| crystal | symmetry | lab value | method | remark | result |
|---|---|---|---|---|---|
| fluorite-type ScH2 | Fm-3m | - | r²SCAN | metallic, and in good metals electrons carry most of the heat | electronic thermal conductivity by Wiedemann Franz at 300 K 50 W/(m K); bulk over shear modulus 1.38; longitudinal sound speed 8.30 km/s; transverse sound speed 5.04 km/s; mean sound speed 5.57 km/s; Debye temperature 797 K; minimum lattice thermal conductivity 2.4 W/(m K) |
| Ag3PaCl8 | C222, no. 21 | - | r2SCAN with spin–orbit coupling | - | valence spin splitting 7 meV; conduction spin splitting 0.00 meV |
| Cs5BiO4F2 | Amm2, no. 38 | - | r2SCAN+rVV10 | - | electrons per atom (filled shells, O 2p) 5.1; band centre from the valence band top (filled shells, O 2p) -0.79 eV; electrons per atom (filled shells, F 2p) 5.8; band centre from the valence band top (filled shells, F 2p) -1.60 eV |
| GdPdBi | F-43m, no. 216 | band gap = 0.07 eV (polycrystal, thermal activation of resistivity above room temperature) | HSE06 | - | calculated least direct gap 0.50 eV |
| C15H11NO | P-1, no. 2 | - | r2SCAN+rVV10 | - | elastic constant (C11) 17.6 GPa; elastic constant (C12) 6.3 GPa; elastic constant (C13) 9.0 GPa; elastic constant (C22) 37.0 GPa; elastic constant (C23) 6.0 GPa; elastic constant (C33) 26.7 GPa |
| Sr3CoRu2O9 | P-3m1, no. 164 | - | r2SCAN+U | - | nearest neighbours (Ru–O) 1.90 Å; nearest neighbours (Co–O) 2.03 Å; nearest neighbours (Sr–O) 2.76 Å |
| Ga(SO4)F | P-1, no. 2 | - | r²SCAN | - | mean Bader basin volume (Ga) 6.6 Å³; mean Bader basin volume (S) 3.3 Å³; mean Bader basin volume (O) 14.3 Å³; mean Bader basin volume (F) 13.1 Å³ |
| Na4La3CeSe8 | R-3m, no. 166 | - | HSE06 | - | calculated band gap 2.82 eV |